First-principles data

With r2SCAN+U, we obtain for monoclinic CeF₈Ni₂ (C2/m) a total magnetic moment per atom of 0.0 μ_B/atom.

With r2SCAN meta-GGA, we obtain for monoclinic Pt₃Rh₃V₂ (Pm) a total magnetic moment per atom of 0.0 μ_B/atom.

With r2SCAN meta-GGA, we obtain for monoclinic Au₆Cr₂Pd (C2/m) a total magnetic moment per atom of 0.0 μ_B/atom.

Calculations on Bi2MnSnO6 (R3) with r2SCAN+U yield a total magnetic moment per atom of 0.0 μ_B/atom.

Calculations on monoclinic F₆KPdTl₂ (P2₁/c) with r2SCAN meta-GGA yield a total magnetic moment per atom of 0.0 μ_B/atom.

With r2SCAN meta-GGA, we obtain for triclinic CeCl₆CuLi (P1̄) a total magnetic moment per atom of 0.0 μ_B/atom.

With r2SCAN meta-GGA, we obtain for Rh2CoAl (P4/mmm) a total magnetic moment per atom of 0.8 μ_B/atom.

In the lab, Cr2Te3 (P-31c) shows a net moment of 0.8 μB/atom (from magnetisation measurements). Calculations on Cr2Te3 (P-31c) with r2SCAN meta-GGA yield a total magnetic moment per atom of 1.2 μ_B/atom.

Calculations on monoclinic Cu₃O₁₄P₄Zn (P2₁/c) with r2SCAN+U yield a total magnetic moment per atom of 0.0 μ_B/atom.

With r2SCAN meta-GGA, we obtain for orthorhombic Co₆Sc₅Ti (Cmmm) a total magnetic moment per atom of 0.2 μ_B/atom.

With r2SCAN meta-GGA, we obtain for tetragonal Ba₂In₂NSr₂ (I4₁/amd) a total magnetic moment per atom of 0.1 μ_B/atom.

Calculations on tetragonal CoGa₄Ni₃Y₂ (P4̄m2) with r2SCAN meta-GGA yield a total magnetic moment per atom of 0.0 μ_B/atom.

With r2SCAN+U+rVV10, we obtain for orthorhombic Bi₂CoO₇S (Pbcm) a total magnetic moment per atom of 0.0 μ_B/atom.

Calculations on monoclinic NaO₅SiU (C2/c) with r2SCAN+U yield a total magnetic moment per atom of 0.0 μ_B/atom.

With r2SCAN meta-GGA, we obtain for Ba2ZnTcO6 (Fm-3m) a total magnetic moment per atom of 0.1 μ_B/atom.

With r2SCAN+U, we obtain for orthorhombic Fr₃VCl₆·4H₂O (Immm) a total magnetic moment per atom of 0.1 μ_B/atom.

Calculations on trigonal Cl₂Mn₂S (P3̄m1) with r2SCAN+rVV10 yield a total magnetic moment per atom of 0.0 μ_B/atom.

Calculations on CsAgFeF6 (Pnma) with r2SCAN+U yield a total magnetic moment per atom of 0.0 μ_B/atom.

With r2SCAN meta-GGA, we obtain for Hf2VPd4As4 (Pm) a total magnetic moment per atom of 0.1 μ_B/atom.

Calculations on tetragonal CGa₂Ti₆ (P4/mmm) with r2SCAN meta-GGA yield a total magnetic moment per atom of 0.0 μ_B/atom.

Calculations on orthorhombic Cs₃FeS₃ (Cmce) with r2SCAN+rVV10 yield a total magnetic moment per atom of 0.0 μ_B/atom.

Calculations on tetragonal BaInMg₂Rh (P4/mmm) with r2SCAN meta-GGA yield a total magnetic moment per atom of 0.1 μ_B/atom.

With r2SCAN+U, we obtain for monoclinic CaCrO₅P (C2/c) a total magnetic moment per atom of 0.0 μ_B/atom.

Calculations on V3AuC (Pm-3m) with r2SCAN meta-GGA yield a total magnetic moment per atom of 0.0 μ_B/atom.

Calculations on CoCrTe2 (P21/c) with r2SCAN+rVV10 yield a total magnetic moment per atom of 0.0 μ_B/atom.

With r2SCAN meta-GGA, we obtain for rhombohedral Co₉Sc₂Zr (R3̄m) a total magnetic moment per atom of 1.0 μ_B/atom.

With r2SCAN meta-GGA, we obtain for orthorhombic CeH₄Tc (Ama2) a total magnetic moment per atom of 0.0 μ_B/atom.

Calculations on orthorhombic Pd₆Pt₂V (Fmmm) with r2SCAN meta-GGA yield a total magnetic moment per atom of 0.0 μ_B/atom.

With r2SCAN meta-GGA, we obtain for trigonal AlO₈P₂Sr (P3̄m1) a total magnetic moment per atom of 0.1 μ_B/atom.

Calculations on tetragonal BiCu₂LiO₄ (P4/nmm) with r2SCAN+U yield a total magnetic moment per atom of 0.0 μ_B/atom.

With r2SCAN+rVV10, we obtain for trigonal Se₄Ta₃Te₂ (P3m1) a total magnetic moment per atom of 0.0 μ_B/atom.

Calculations on monoclinic CaNp₃O₁₂Rb₂ (C2/m) with r2SCAN+U yield a total magnetic moment per atom of 0.1 μ_B/atom.